{"compound": "CaHf₂N₃", "space_group": "No. 194", "method": "HSE06", "calculated band gap [eV]": 0.0}
{"compound": "NaPrP₂S₆", "space_group": "No. 14", "method": "HSE06", "remark": "4f levels left out", "calculated band gap [eV]": 3.8}
{"compound": "C₉H₈F₇NSi", "space_group": "No. 2", "method": "HSE06", "calculated band gap [eV]": 3.9}
{"compound": "La4PN2Te2", "space_group": "C2/m", "method": "HSE06", "calculated band gap [eV]": 0.8}
{"compound": "C₁₃H₁₆O₄S", "space_group": "No. 4", "method": "HSE06", "calculated band gap [eV]": 4.8}
{"compound": "CuPuH2Cl8", "space_group": "P-1", "method": "HSE06", "calculated band gap [eV]": 2.7}
{"compound": "rock-salt SnTe", "space_group": "Fm-3m", "method": "HSE06", "calculated band gap [eV]": 0.2, "experimental value": "band gap = 0.18 eV (rock salt)"}
{"compound": "CoRh₃", "space_group": "No. 44", "method": "HSE06", "calculated band gap [eV]": 0.0}
{"compound": "Ag3RuBr2F6", "space_group": "C2/m", "method": "r2SCAN", "calculated band gap [eV]": 0.4}
{"compound": "Li3Ca2NpS6", "space_group": "C2/m", "method": "HSE06", "calculated band gap [eV]": 2.1}
{"compound": "Sr₃CaMnO₆", "space_group": "No. 167", "method": "HSE06", "calculated band gap [eV]": 4.1}
{"compound": "ZrRhGe₂", "space_group": "No. 55", "method": "r2SCAN", "calculated band gap [eV]": 0.0}
{"compound": "BaSr2WO6", "space_group": "P21/c", "method": "HSE06", "calculated band gap [eV]": 4.4}
{"compound": "Ba₃Ga₂As₄", "space_group": "No. 15", "method": "HSE06", "calculated band gap [eV]": 1.4}
{"compound": "Tl₂Cu₃CrF₁₂", "space_group": "No. 12", "method": "r2SCAN+U", "calculated band gap [eV]": 0.0}
{"compound": "Zr₂RuCu", "space_group": "No. 123", "method": "r2SCAN", "calculated band gap [eV]": 0.0}